Sn5Ge11 [Pmm2] by LDA → DOS near E$_F$ (about ±0.4 eV) 0.062 states/eV per atom
orthorhombic BaF$_2$ by r2SCAN → V/N 17.9 A^3/atom [experimental value: BaF2 (Fm-3m): volume 19.86 Å³/atom (diffraction)]